SCAN predicts that orthorhombic WMo₂Si₆ (C222) (remark: doubtful: it includes the strain energy of another functional's geometry) has a ΔHf of -0.35 eV per atom.
MACE-MPA-0 (machine-learned potential) gives VW2Si3Ge3 (Cm) a ΔHf of -0.20 eV per atom.
DFT (r2SCAN) gives HfPtGe2 (Pmn21) (remark: doubtful: it includes the strain energy of another functional's geometry) a ΔHf of -0.51 eV per atom.
PET-OMat-S+D3(BJ) (machine-learned potential) predicts that NaI (Fm-3m) has a ΔHf of -1.54 eV per atom. Measurements on NaI (Fm-3m) find a formation enthalpy of -287.7 kJ/mol (compiled standard enthalpy).
DFT (r2SCAN) predicts that rhombohedral SnSi₃ (R3m) (remark: doubtful: it includes the strain energy of another functional's geometry) has a ΔHf of 0.14 eV per atom.
rVV10 predicts that monoclinic ZrMo₃Te₈ (Pm) has a ΔHf of -0.27 eV per atom.
DFT (LDA) predicts that orthorhombic B₃PN₂ (Cmc2₁) (remark: doubtful: it includes the strain energy of another functional's geometry) has a ΔHf of -0.80 eV per atom.
DFT (r2SCAN) predicts that a sheet of As3SbSe3Te3 (remark: doubtful: it includes the strain energy of another functional's geometry) has a ΔHf of -0.02 eV per atom.
r²SCAN+rVV10 predicts that hexagonal Mn₃Ir (P6₃/mmc) has a ΔHf of 0.12 eV per atom.
SevenNet-0 (machine-learned potential) predicts that orthorhombic hafnium titanate (HfTiO₄) (Pmc2₁) (remark: doubtful) has a ΔHf of -3.25 eV per atom. As measured, HfTiO4 (orthorhombic alpha-PbO2 type, disordered, Pbcn) has a formation enthalpy of -2034 kJ/mol, or -3.513 eV/atom (powder, 298 K, oxide-melt solution calorimetry with tabulated oxide enthalpies).
DFT (LDA) predicts that tetragonal CsKH₂F₄ (I422) has a ΔHf of -2.49 eV per atom.
DFT (PBE) gives monoclinic Zr₂As₃PS₁₂ (Pm) a ΔHf of -0.52 eV per atom.
DFT (PBE) predicts that monoclinic HfZrN₂ (P2/m) (remark: doubtful: it includes the strain energy of another functional's geometry) has a ΔHf of -1.74 eV per atom.
DFT (PBEsol) predicts that cubic Ag₄I₃Br (Pm3̄m) has a ΔHf of -0.32 eV per atom.
PET-OMat-S (machine-learned potential) gives monoclinic AlInB₄N₃P₃ (Cm) a ΔHf of -0.23 eV per atom.
DFT (r2SCAN) gives orthorhombic barium metasilicate (BaSiO₃) (P2₁2₁2₁) (remark: doubtful: it includes the strain energy of another functional's geometry) a ΔHf of -3.26 eV per atom. When it is measured, the formation enthalpy is -1623.6 kJ/mol, or -3.3655 eV/atom (298 K).